Computed values

Pd3Mo (space group R-3m)
functional: r2SCAN meta-GGA
volume: 15.0 Å³/atom

InHf3P (space group Cmcm), +1.6% [010] uniaxial strain
functional: HSE06 hybrid DFT
volume: 20.9 Å³/atom

B5P2AsSb2 (space group R3m), R3m ordering, 0% unlike pairs
functional: GGA-PBEsol
volume: 14.5 Å³/atom

AlNa2H5 (space group P4/mmm), +1.2% (110) biaxial strain
functional: AM05
volume: 12.6 Å³/atom

ScSi2 (space group Cmcm)
functional: DFT-LDA
volume: 15.8 Å³/atom
experiment: ScSi2 (P6/mmm): volume = 15.02 Å³/atom (diffraction)

ordered CaTe0.8Se0.2 (space group C2/m)
functional: SevenNet-l3i5 (machine-learned potential)
volume: 31.5 Å³/atom

Bi2Tl2Ca (space group P63/mmc)
functional: HSE06 hybrid DFT
volume: 36.4 Å³/atom

AuPtK5O2 (space group P4/mmm)
functional: r2SCAN meta-GGA
volume: 28.3 Å³/atom

Si (space group Ia-3), +1.5% [110] uniaxial strain
functional: LC-ωPBE
volume: 17.9 Å³/atom
experiment: unstrained Si (Ia-3): volume = 18.26 Å³/atom (diffraction)

Zr4MoGa (space group P4/mcc)
functional: OFR2
volume: 20.3 Å³/atom

AlGa2P3 (space group Cm), pressurized to 3 GPa
functional: r2SCAN meta-GGA
volume: 19.7 Å³/atom

PtPd6 (space group C2/m)
functional: MACE-MPA-0 (machine-learned potential)
volume: 15.5 Å³/atom

GaAgClBr3 (space group P1)
functional: PET-OMAD-S (machine-learned potential)
volume: 31.5 Å³/atom

Pb4SnSe2Te3 (space group Imm2)
functional: r2SCAN meta-GGA
volume: 32.3 Å³/atom

ZrTeClI (space group R3m)
functional: DFT-LDA
volume: 28.0 Å³/atom

WMoNb2Pt2S12 (space group C2)
functional: rev-vdW-DF2
volume: 18.7 Å³/atom

Co6FeV (space group P-6m2)
functional: PET-OMat-S (machine-learned potential)
volume: 10.8 Å³/atom

PtSrP6 (space group C2/m)
functional: AM05
volume: 21.2 Å³/atom

V7NbC8 (space group P3m1)
functional: DFT-LDA
volume: 9.7 Å³/atom

Zn2CdMgS4 (space group R3m), +0.75% (0001) biaxial strain
functional: r2SCAN meta-GGA
volume: 21.9 Å³/atom

WO3 (space group Pbcn), -1% (001) biaxial strain
functional: HSE06 hybrid DFT
volume: 13.7 Å³/atom
experiment: unstrained WO3 (P21/c): volume = 13.22 Å³/atom (diffraction)

LuYLa2O6 (space group Pm)
functional: GGA-PBEsol
volume: 14.4 Å³/atom

TaAg2LiSe4 (space group P-42m)
functional: AM05
volume: 29.6 Å³/atom

Y2Si2S7 (space group C2/m)
functional: DFT-LDA
volume: 22.6 Å³/atom

Sn2NiPd (space group P4mm), +3% (001) biaxial strain
functional: r2SCAN meta-GGA
volume: 18.8 Å³/atom

Bi4CuPd3Sr2 (space group P-4m2)
functional: mBEEF
volume: 25.1 Å³/atom

SnAg4 (space group R-3m)
functional: DFT-LDA
volume: 17.7 Å³/atom

TiSnO3 (space group Amm2)
functional: MACE-MPA-0 (machine-learned potential)
volume: 13.7 Å³/atom

Hf3S5Te (space group P3m1), +1.2% (0001) biaxial strain
functional: BEEF-vdW
volume: 26.0 Å³/atom

Al4Co5Ti (space group P4/mmm)
functional: GGA-PBEsol
volume: 11.6 Å³/atom

perovskite NiKF3
functional: SevenNet-0 (machine-learned potential)
volume: 13.5 Å³/atom

CoMnTi2Sb2 (space group R3m)
functional: GGA-PBEsol
volume: 17.1 Å³/atom